Simulation summary

formula; symmetry; functional; cell volume per atom [Å³ per atom]; experiment
Si7C; P-43m; DFT-PBEsol; 17.2; -
V (vanadium metal); Im-3m; DFT-PBEsol; 13.1; volume = 13.72 Å³/atom (diffraction)
YSi2TaO8; I-4; SevenNet-0 (machine-learned potential); 10.2; -
WMo2Ni2; C2/m; PET-OMat-S (machine-learned potential); 13.9; -
Sr2HfTiO6; Fm-3m; DFT-PBEsol; 12.9; -
Ge2N2O; Cmc2_1; DFT-PBE; 14.3; volume = 13.68 Å³/atom (diffraction)
AuGaTe2; P3m1; DFT (LDA); 29.3; -
In4AlPAs4; R3m; DFT-PBE; 27.7; -
CoNi2Fe; P4/mmm; DFT-PBE; 11.1; -
Heusler Ru2TiSn; -; DFT-r2SCAN; 15.3; -
Li5In4; P-3m1; DFT-PBEsol; 18.8; -
SnPtS4; C2/m; rev-vdW-DF2; 21.1; -